* Bi3InS6 (R3m, rhombohedral): HSE06 theoretical band gap 1.35 eV
* Cu16CdFe7Sn8Se32 (I-42m, tetragonal): r2SCAN atomic volume 23.2 Å³ per atom
* FeRu (Pm-3m, cubic), (110) surface plane: r2SCAN E_vac − E_F 4.80 eV
* Sc3AsS (Pnma, orthorhombic): r²SCAN, with faces that a learned potential relaxed and DFT didn't formation energy of a 5 nm nanoparticle from MLIP-relaxed slabs (no DFT relaxation) -1.292 eV per atom
* TiSn9O20 (C2/m, monoclinic): r2SCAN density 6.67 g/cm^3, decomposition energy ΔE_d (compound minus competing phases) 11 meV atom⁻¹, E_coh per atom 5.03 eV per atom
* Mn2Fe3Ga3 (Pmmm, orthorhombic): r2SCAN elongation of the crystal's equilibrium form 1.081, particle flatness (Wulff model) 1.18, Wulff-shape surface energy Σγ_hkl A_hkl/ΣA_hkl 1.52 J/m2, formation energy of a 5-nanometer particle 0.026 eV per atom, Wulff shape sphericity Ψ 0.92
* MgZr2Cu (P4mm, tetragonal), (001) surface plane: r2SCAN ΔE_F* (r2SCAN) -2.285 eV
* KSmP2S6 (P21, monoclinic): the study of doping limits (r²SCAN+rVV10, against HSE06's band edges) n-type doping limit below the CBM 0.98 eV, lowest Fermi level attainable by p-type doping, referenced to the VBM 0.56 eV
* stannite Cu2ZnSiTe4: an optimally tuned hybrid with spin-orbit coupling theoretical band gap 0.96 eV [lab value: band gap = 1.47 eV (tetragonal)]
* PbSe3 (P21/m, monoclinic), spin polarisation off: rev-vdW-DF2 theoretical band gap 0.18 eV
* Y2Zn17 (R-3m, rhombohedral): r2SCAN heat of formation -0.28 eV per atom [lab value: formation enthalpy = -533 kJ/mol (298 K, Zn vapour pressure)]
* Sc3InN2 (P63/mmc, hexagonal), C_i defect: r2SCAN binding energy (BE) of one additional C atom -2.34 eV, ΔV_rel(C_i) 4.8 Å^3, change in total magnetic moment of the cell on adding one C atom 0.00 μ_B